Calculated properties

Crystal & Space group & System & Functional & Theoretical bandgap [eV] & experiment \\
\hline
Ag$_{3}$AuSe$_{2}$ & R32 & uniaxial strain ∥ [11$\bar{2}$0]: +1% & HSE & 0.6 & unstrained Ag3AuSe2 (I4132): band gap 0.9 eV (powder, diffuse reflectance) \\
CsMg$_{4}$PAs$_{2}$ & P4/mmm & +2% biaxial strain parallel to (100), zero out-of-plane strain & HSE & 2.0 & - \\
BeGa$_{2}$SiN$_{4}$ & I$\bar{4}$2m & using the BeAl$_{2}$SiN$_{4}$ cell parameters & rSCAN & 4.0 & - \\
Mn$_{2}$Ge & P6$_{3}$/mmc & (0001) biaxial strain, ε = +0.5% & HSE & 0.0 & - \\
InSb$_{3}$SSe$_{5}$ & Cm & - & evGW@r2SCAN & 0.9 & - \\
ScGe$_{2}$TaO$_{8}$ & I$\bar{4}$m2 & - & DD-r2SCANH+SOC & 6.5 & - \\
MoPt$_{3}$Al$_{2}$ & P4/mmm & - & AM05 & 0.0 & - \\
ZrSnO$_{4}$ & Cmmm & - & r²SCAN & 2.8 & - \\
ordered SrS$_{0.5}$Se$_{0.5}$ & R3m & - & LC-ωPBE & 8.1 & - \\
Si6CSn2Ge3 & C2 & +1.6% biaxial strain in the (001) plane & HSE & 0.5 & - \\
Rb2KInIBr3 & Pm & - & HSE & 3.9 & - \\
BaPt$_{3}$ & R$\bar{3}$m & uniaxial strain ∥ [11$\bar{2}$0]: -4.5%, transverse dimensions constant & HSE & 0.0 & - \\